We ran B3LYP on Sn2S3Se in P3m1 and found that its calculated band gap is 1.72 eV.
We ran PBE0 on Sn7Si in P3m1 (+1.5% biaxial strain in the (0001) plane, other dimensions held) (remark: doubtful) and found that its calculated band gap is 0.31 eV.
When Ca₂Ti₂MnO₈ in C2/m ((001) biaxial strain, ε = -1%) is calculated with r2SCANh, the calculated band gap is 3.84 eV.
When a 2D slab of WSe₂ is calculated with revPBE, the calculated band gap is 0.00 eV.
When Hf₃Si₃N₈ in C2 is calculated with HSE06@PBE, the calculated band gap is 2.96 eV.
When BiCuSeO in P4/nmm (under 16 GPa) is calculated with revPBE+D3(BJ), the calculated band gap is 0.64 eV. Measurements on BiCuSeO (ZrSiCuAs type, P4/nmm) at ambient pressure find a band gap of 0.8 eV (approximate).
We ran LDA on wurtzite CdS in P6₃mc and found that its calculated band gap is 0.95 eV. Measurements on CdS (P63mc) find a band gap of 2.58 eV (at 1.3 K).
We ran PBE on Mo₂Ga₃ in P4/m and found that its calculated band gap is 0.00 eV.
When ordered In₀.₅Ga₀.₅Te in P-6m2 is calculated with HSE06@PBE, the calculated band gap is 0.75 eV.
When IF3 in Cmc21 is calculated with HSE06@PBE, the calculated band gap is 3.22 eV.
We ran RPBE on In₂Al₄AsPSb₄ in P3m1 (under +1.12% shear between [1-100] and [11-20]) and found that its calculated band gap is 0.00 eV.
We ran rVV10 on PdPtGeSi in Pm ((001) biaxial strain, ε = +0.5%) and found that its calculated band gap is 0.00 eV.
We ran rev-vdW-DF2 on ordered MoSe₀.₂₅Te₁.₇₅ in Pm ((001) biaxial strain, ε = -1.5%) and found that its calculated band gap is 0.71 eV.
When a 2D slab of Sb₂SeTe₂ (ε_biax = +1% in plane) is calculated with HSE06@PBE (remark: doubtful: the step to a band edge, which was taken from another method's bands, may not hold here), the calculated band gap is 1.12 eV.
When a 2D slab of HfSTe (ε_biax = +0.75% in plane) is calculated with PBEsol (remark: doubtful: the gap is so narrow that the bands may be crossed or inverted), the calculated band gap is 0.03 eV.
When W₂B in I4/mcm is calculated with AM05, the calculated band gap is 0.00 eV. Measurements on W2B (I4/mcm) find a band gap of 0 eV (a metal, no gap).
When stannite-type Cu₂ZnSnS₄ is calculated with PBEsol+D3(BJ), the calculated band gap is 0.00 eV.
When BaPbTiSnO6 in Aem2 is calculated with HSEsol, the calculated band gap is 4.05 eV.
When AuAg3 in Cmmm (+2.4% shear strain between [010] and [100]) is calculated with AM05, the calculated band gap is 0.00 eV.
We ran rev-vdW-DF2 on ordered In₀.₅Al₀.₅N in R-3m and found that its calculated band gap is 1.61 eV. Measurements on In0.5Al0.5N (alloy, wurtzite, P63mc) find an optical gap of 2.56 eV (film, sputtered on sapphire, degenerate n-type 10^20-10^21 cm-3, Burstein-Moss shifted).
We ran HSE06@PBE on Zn₂HfSnO₆ in R3 (-0.5% [0001] uniaxial strain) and found that its calculated band gap is 4.27 eV.
When TlInS2-II in R-3m is calculated with HSE06@PBE, the calculated band gap is 1.01 eV. When TlInS2 (C2/c) is measured, the band gap is 2.2 eV (indirect).
We ran LDA on Ge₂As₂Te₅ in P-3m1 (P-3m1 ordering, 43% unlike pairs) and found that its calculated band gap is 0.00 eV.
We ran GW (G0W0 from PBE) on Ga2SeS in R3m and found that its calculated band gap is 2.11 eV.
When ZnGaS₂Cl in P2/m is calculated with PBE0@PBE, the calculated band gap is 2.47 eV.
When PdPb2 in I4/mcm (+4.5% biaxial strain in the (001) plane, other dimensions held) is calculated with PBE, the calculated band gap is 0.00 eV. In the lab, unstrained PdPb2 (C16, I4/mcm) shows a band gap of 0 eV (a metal, no gap).
When luzonite-type In₀.₂₅Ga₀.₇₅As ((001) biaxial strain, ε = -2.4%) is calculated with PBE+D3, the calculated band gap is 0.22 eV. Experiment gives In0.25Ga0.75As (alloy, F-43m) a band gap of 1.18 eV (film, strained on GaAs, optical measurement).
When CuAu-ordered GaAs₀.₅P₀.₅ is calculated with PBE, the calculated band gap is 0.75 eV. In the lab, GaAs0.5P0.5 (alloy, F-43m) shows a band gap of 2.0 eV (300 K).
We ran HSE06 on ZnHfO₃ in R3c and found that its calculated band gap is 5.40 eV.
When YSc₂In₃N₆ in C2/m is calculated with revTPSS, the calculated band gap is 1.86 eV.
We ran HSE06@PBE on SnPtS4 in P2/m (+2% biaxial strain in the (001) plane) (remark: doubtful: the step to a band edge, which was taken from another method's bands, may not hold here) and found that its calculated band gap is 1.42 eV.
When 1T-TiSe₂ (under 6 GPa) is calculated with r2SCAN+D3(BJ), the calculated band gap is 0.00 eV. Experimentally, TiSe2 (1T, normal state (1x1x1), P-3m1) at ambient pressure has a band gap of 0.08 eV (300 K, ARPES).